Simulation summary

At the DFT-LDA level, CdCl2-type NiI2 (remark: not the ground state) shows a magnetic moment of 0.62 μB/atom.
At the optB88-vdW level, a scandium-on-yttrium substitution (ScY) in C14 YOs2 (doped with 25% scandium) shows a density of states within about 0.4 eV of the Fermi level of 0.925 states/eV per atom.
According to DFT (PBEsol), Sc2O3 (#167) has a formation energy of -3.63 eV/atom. Measurements on Sc2O3 (Mn2O3 type, Ia-3) find a formation enthalpy of -1908.6 kJ/mol (298 K).
According to DFT (PBE), a (110) film of MgO (about 10 Å thick, with Ni for the outermost Mg) has a work function of 5.52 eV.
At the DFT (PBE) level, the (010) surface of InGaN2 (Pmc21) (11.7 Å film) shows a theoretical band gap of 0.58 eV. As measured, In0.5Ga0.5N (alloy, wurtzite, P63mc) has a band gap of 1.75 eV (film, 295 K, optical absorption).
According to PET-OMat-S+D3(BJ) (machine-learned potential), ordered Sn2Si0.5Ge0.5C2 (#82) has a bulk modulus of 113 GPa.
At the r2SCAN meta-GGA level, ordered Hf0.5Zr0.25Ti0.25S2 (#10) shows a theoretical band gap of 0.57 eV.
According to DFT (PBE), HfTaNb2N4 (#156) has a theoretical band gap of 0.00 eV.
At the MS2 level, VTaTe4 (#10) shows a density of states within about 0.2 eV of the Fermi level of 0.426 states/eV per atom, a spin polarisation near the Fermi level of 9.08 % and a largest spin moment on one atom of 1.548 μB.
At the DFT (PBEsol) level, CdZn3O4 (P3m1) shows a formation energy of -1.32 eV/atom.
According to DFT (PBEsol), Sc2TiSiO7 (#8) has a mean distance from Si to its 4 nearest neighbours of 1.649 Å and a mean distance from Ti to its 4 nearest neighbours of 1.823 Å.
At the WC level, ordered In0.25Ga0.25Al0.5N (#111) shows a theoretical widest gap near the Fermi level of 1.901 eV and a theoretical gap between filled and empty levels of 1.901 eV.